VReFe4 (space group F-43m) (-1% biaxial strain in the (001) plane) was studied in MACE-MPA-0 (machine-learned potential), where its V/N equals 11.9 A^3/atom. Within HSE06+D3, alpha-O (uniaxially strained by -1% along [010]) is found to have a calculated band gap of 4.28 eV. 4H-ZnS (uniaxially strained by -1% along [0001]) was studied in DFT-PBEsol, where its static dielectric constant κ equals 8.9. As measured, unstrained ZnS (F-43m) has a static permittivity of 8.9 (300 K, oscillator fit to infrared reflectivity). Within PET-OMat-S (machine-learned potential), Sn2Co4Ru3 (space group P-3m1, No. 164) (remark: not the ground state) is found to have a V/N of 14.1 A^3/atom. MnNiO2F2 (space group Cmmm, No. 65) was studied in rVV10 (remark: not the ground state), where its mean density of states in a window of roughly ±0.2 eV centred on EF equals 0.666 states/eV per atom, its spin polarization near EF equals 82.42 %, its modulus of rigidity (Hill average) equals 45.36 GPa, its VRH Young's modulus equals 122.5 GPa, its maximum atom-resolved spin moment equals 3.096 μB and its Hill-averaged Poisson ratio equals 0.351. InLaCa2S4 (space group Cmmm, No. 65) was studied in RPA@r2SCAN, where its relative energy E_rel (reference: P2/m ordering) equals -14.09 meV atom⁻¹. Within rVV10, C5H8BrIN2OTe (space group P-1, No. 2) is found to have a formation energy from the elements of -0.30 eV per atom. Within rev-vdW-DF2, Pt2TiS2Se4 (space group Cm, No. 8) (applied [100]–[010] shear of +4.5%) (remark: doubtful: the gap is so narrow that the bands may be crossed or inverted) is found to have a calculated minimum direct band gap of 0.374 eV.